Calculations on SnGe₄C in I4̄m2 with HSE (remark: doubtful: the average over energy may be far from the value at the Fermi level itself, and can even change the other way) yield a DOS near EF (about ±0.2 eV) of 0.080 states/eV per atom.
With GGA-PBEsol, we obtain for InAl4Sb5 in Imm2 (-1.5% biaxial strain in the (001) plane) (remark: doubtful) an εs of 14.
Calculations on Sm₂ZnAl in P4/mmm (same cell size and shape as Sm₂ZnIn) with HSE (remark: doubtful: a control may not isolate what it is meant to, or may not be quite as described) yield a DOS near EF (about ±0.2 eV) of 1.935 states/eV per atom, an electron spin polarization in an energy window around EF of 77.78 % and a maximum local spin moment of 5.473 Bohr magnetons.
Calculations on Ga2AlTe3 in C2/m (+2.4% uniaxial strain along [010], other dimensions held) with HSE06+D3(BJ) yield a computed minimum direct band gap of 1.805 eV.
Calculations on YScTi in I4mm (same cell size and shape as YScZr) with r²SCAN yield a DOS near EF (about ±0.2 eV) of 1.767 states/eV per atom, a mean carrier speed at the Fermi energy of 1.867 10⁵ m/s, a direction-averaged Drude plasma frequency of 2.689 eV, a Drude plasma frequency for light polarized in the basal plane of 3.100 eV, a bare c-axis plasma frequency ωp,c of 1.571 eV and a ρ0λ averaged over transport directions of 15.19 10⁻¹⁶ Ω m².
With r²SCAN, we obtain for WRuAl2 in Amm2 a density of 9.709 g/cc, an average nearest-neighbour interatomic distance of 2.685 angstrom, a lattice parameter a of 4.430 angstrom, a unit cell dimension b of 5.646 angstrom, a length of lattice vector c of 9.268 angstrom and an average Al-site bond length (12 nearest neighbors) of 2.737 angstrom.
Calculations on Ga₆AlAs₇ in R3m with GGA-PBEsol (remark: without LO-TO splitting) yield a maximum zone-center phonon frequency (no LO-TO splitting) of 370 cm⁻¹.
With r2SCAN+SOC, we obtain for TiSi2-type titanium digermanide an atomic volume of 16 Å3/atom. Experiment gives TiGe2 (Fddd) a volume of 15.97 Å³/atom (diffraction).